DFT results

fluorite-type PtAl2, (110) biaxial strain, ε = +1.5%
functional: r2SCAN meta-GGA
electrical resistivity at 300 K: 7.2 micro-ohm cm

C15 YIr2 in Fd-3m
functional: DFT (PBEsol)
electrical resistivity at 300 K: 73.4 micro-ohm cm

AlB2-type MgB2 in P6/mmm, (11-20) biaxial strain, ε = -0.8%
functional: DFT (PBEsol)
electrical resistivity at 300 K: 5.4 micro-ohm cm
expt.: unstrained MgB2 (P6/mmm): resistivity 16 μΩ cm (single crystal, 270 K, approximate)

merenskyite (PdTe2), under 2 GPa
functional: DFT (PBEsol)
electrical resistivity at 300 K: 15.5 micro-ohm cm
expt.: PdTe2 (P-3m1) at ambient pressure: resistivity 23 μΩ cm (single crystal, 295 K, electrical transport)

D022 NbGa3, (001) biaxial strain, ε = -1.5%
functional: DFT (PBEsol)
electrical resistivity at 300 K: 20.0 micro-ohm cm

B2 MgAg in Pm-3m, +4.5% biaxial strain parallel to (001), zero out-of-plane strain
functional: r2SCAN meta-GGA
electrical resistivity at 300 K: 5.2 micro-ohm cm
expt.: unstrained MgAg (Pm-3m): resistivity 4.873 μΩ cm

bcc Li, (111) biaxial strain, ε = -2.25%
functional: DFT (PBEsol)
remark: doubtful: differences from other cells or methods may come from unequal k-meshes, smearings or other settings
electrical resistivity at 300 K: 11.7 micro-ohm cm
expt.: unstrained Li (Im-3m): resistivity 9.32 μΩ cm (295 K, ideal, residual resistivity subtracted)

InAlNSb in R3m
functional: DFT (PBEsol)
electrical resistivity at 300 K: 42.1 micro-ohm cm

tantalum titanium carbide (Ta2TiC3) in I4/mmm
functional: DFT (PBEsol)
electrical resistivity at 300 K: 14.5 micro-ohm cm

α-Pt2Si, +1% biaxial strain parallel to (001), zero out-of-plane strain
functional: DFT (PBEsol)
electrical resistivity at 300 K: 4.6 micro-ohm cm
expt.: Pt2Si (I4/mmm): resistivity 35.2 μΩ cm (film, 295 K, four-point probe)

Al-Cu compound AlCu in P-6m2
functional: DFT (PBEsol)
electrical resistivity at 300 K: 7.6 micro-ohm cm
expt.: AlCu (body-centered orthorhombic): resistivity 11.4 μΩ cm

B2 ScCd in Pm-3m
functional: r2SCAN meta-GGA
electrical resistivity at 300 K: 18.9 micro-ohm cm

body-centered cubic Na, under 2 GPa
functional: r2SCAN meta-GGA
electrical resistivity at 300 K: 2.1 micro-ohm cm
expt.: Na (Im-3m) at ambient pressure: resistivity 4.2 μΩ cm (DC)

Ag in Fm-3m, +0.75% biaxial strain in the (001) plane
functional: r2SCAN meta-GGA
electrical resistivity at 300 K: 1.8 micro-ohm cm
expt.: unstrained Ag (Fm-3m): resistivity 1.6 μΩ cm (300 K)

TaTiC2 in P-4m2, on the lattice of TaSiC2
functional: r2SCAN meta-GGA
electrical resistivity at 300 K: 15.4 micro-ohm cm

γ-MoC in P-6m2, at 5 GPa
functional: r2SCAN meta-GGA
electrical resistivity at 300 K: 8.0 micro-ohm cm
expt.: MoC (hexagonal) at ambient pressure: resistivity 50 μΩ cm

rutile-type IrO2
functional: DFT (PBEsol)
electrical resistivity at 300 K: 8.0 micro-ohm cm
expt.: resistivity 50 μΩ cm (300 K)

Ta-Ti-W compound TaTiW2 in P4/mmm
functional: DFT (PBEsol)
electrical resistivity at 300 K: 12.2 micro-ohm cm

titanium tungsten aluminum carbide (TiW3Al2C2) in P3m1
functional: DFT (PBEsol)
electrical resistivity at 300 K: 29.1 micro-ohm cm

Pt-Ru compound PtRu3 in Pmmm
functional: DFT (PBEsol)
electrical resistivity at 300 K: 10.4 micro-ohm cm

zirconium titanium nitride (ZrTiN2) in P-6m2, lattice parameters set to ZrMoN2 values
functional: DFT (PBEsol)
electrical resistivity at 300 K: 23.1 micro-ohm cm

Mg-Cd compound Mg2Cd in Fm-3m, lattice parameters set to Mg2Sn values
functional: r2SCAN meta-GGA
electrical resistivity at 300 K: 7.2 micro-ohm cm

titanium molybdenum aluminum carbide (TiMoAlC) in P6_3mc
functional: r2SCAN meta-GGA
electrical resistivity at 300 K: 27.0 micro-ohm cm

Y-Pt compound YPt3 in Pm-3m, lattice parameters set to ScPt3 values
functional: DFT (PBEsol)
electrical resistivity at 300 K: 9.7 micro-ohm cm

WC-type VN
functional: r2SCAN meta-GGA
remark: doubtful
electrical resistivity at 300 K: 19.9 micro-ohm cm
expt.: VN (NaCl type, Fm-3m): resistivity 85.9 μΩ cm (298 K)

L1₁-ordered PtCu, under 5 GPa
functional: DFT (PBEsol)
electrical resistivity at 300 K: 3.0 micro-ohm cm

B2 RuAl in Pm-3m
functional: DFT (PBEsol)
electrical resistivity at 300 K: 6.7 micro-ohm cm
expt.: resistivity 14.3 μΩ cm (polycrystal, 300 K, van der Pauw)

zirconium hafnium nitride (Zr2HfN3) in P-3m1, lattice parameters set to Zr2TiN3 values
functional: DFT (PBEsol)
electrical resistivity at 300 K: 9.3 micro-ohm cm

3R-CaSi2, under 2 GPa
functional: r2SCAN meta-GGA
remark: doubtful
electrical resistivity at 300 K: 40.6 micro-ohm cm
expt.: CaSi2 (3-layer polytype, R-3m) at ambient pressure: resistivity 33.2 μΩ cm (polycrystal, 273 K)

B2 MgAu in Pm-3m
functional: r2SCAN meta-GGA
electrical resistivity at 300 K: 5.9 micro-ohm cm

HfNbCN in P3m1
functional: DFT (PBEsol)
electrical resistivity at 300 K: 24.0 micro-ohm cm

1T-LiTiS2 in P-3m1
functional: DFT (PBEsol)
electrical resistivity at 300 K: 77.2 micro-ohm cm